Calculations on cubic CaSiO$_3$ perovskite with PBEsol yield an average volume per atom of 9.1 A^3/atom. Measurements on CaSiO3 (P-1) find a volume of 12.18 Å³/atom (diffraction). With r2SCAN, we obtain for MnYC$_2$ [Cmcm] (spin spiral with a rotation angle of 90°) a net magnetic moment μ of 0.00 Bohr magnetons per atom. Calculations on PtMnGe [P6$_3$/mmc] with PBEsol+DMFT yield a max. long-lived d moment (PM state) of 3.421 μ_B and a largest instantaneous d-shell magnetic moment of 3.592 μ_B. With PBEsol, we obtain for CsCl$_3$ [R$\bar{3}$m] a volumetric mass density of 2.088 g/cc, a mean NN distance of 2.576 Å, an a-axis length of 5.657 Å and a mean Cs-site bond distance (CN = 6) of 3.463 Å.